When a two-dimensional crystal of AlN (uniaxial strain εxx = +1.6%, x ∥ shortest lattice vector) is calculated with GGA-PBE, the elastic strain energy is 3.747 meV per atom and the σ2D (uniaxial, tensile positive) is 1.766 N/m.

We ran revPBE on Zr2AlN in P63/mmc (+2% biaxial strain in the (0001) plane) and found that its N(E) within ~0.2 eV of EF is 0.398 states/eV per atom.

When ordered Sn0.3Ge0.3Si0.4 in No. 44 is calculated with GGA-PBE, the length of lattice vector a is 4.141 Å, the length of lattice vector b is 4.179 Å, the lattice parameter c is 29.74 Å, the volumetric mass density is 4.430 g/cm3 and the mean nearest-neighbour distance is 2.510 Å.

We ran r²SCAN on MoWC in No. 30 and found that its length of lattice vector a is 5.217 Å, its length of lattice vector b is 4.730 Å, its lattice parameter c is 6.063 Å, its volumetric mass density is 12.95 g/cm3, its mean nearest-neighbour distance is 2.103 Å and its shortest bond length from W to its first coordination sphere is 2.099 Å.

We ran PET-MAD-S 1.6+D3(BJ) (machine-learned potential) on ordered AlP0.25As0.75 in No. 25 and found that its atomic volume is 22.0 Å³ per atom.

When rock-salt YN in Fm-3m (+0.8% biaxial strain in the (001) plane) is calculated with GGA-PBEsol, the elastic strain energy is 1.936 meV per atom and the half-trace of the in-plane stress tensor (compression negative) is 3.017 GPa.

We ran SevenNet-l3i5 (machine-learned potential) on Fe3LaSi2 in No. 191 and found that its incompressibility is 136 GPa.

We ran LDA on PbK2IF6 in No. 225 and found that its N(E) within ~0.2 eV of EF is 0.844 states/eV per atom.

We ran LDA (VWN) on Al4NiPt2Co in No. 38 and found that its N(E) within ~0.2 eV of EF is 0.450 states/eV per atom.

When L12 MnNi3 in Pm-3m (+2% uniaxial strain along [111]) is calculated with MACE-MPA-0 (machine-learned potential), the elastic strain energy is 4.275 meV per atom and the σ (uniaxial, tension positive) is 5.946 GPa.

When cubic perovskite SnCsF3 is calculated with GGA-PBE, the theoretical band gap is 1.65 eV.

When Mo2WHf2C5 in No. 166 (-1% equibiaxial strain in (0001)) is calculated with GGA-PBE, the N(E) within ~0.2 eV of EF is 0.447 states/eV per atom.

We ran EAM (force field) on Al5AgMoW in No. 123 and found that its lowest zone-center optical phonon frequency (negative if imaginary) is 70.21 cm^-1.

When LuPO4 in P6222 is calculated with GGA-PBEsol, the atomic volume is 13.6 Å³ per atom. In the lab, LuPO4 (I41/amd) shows a volume of 11.40 Å³/atom (diffraction).

When MoN in F-43m is calculated with PET-OMat-S (machine-learned potential), the E_f is -0.16 eV atom⁻¹. Experimentally, MoN (phase not stated) has a formation enthalpy of -70 kJ/mol.

We ran PBE+D3(BJ) on Na2Cl3 in No. 167 and found that its theoretical band gap is 0.00 eV.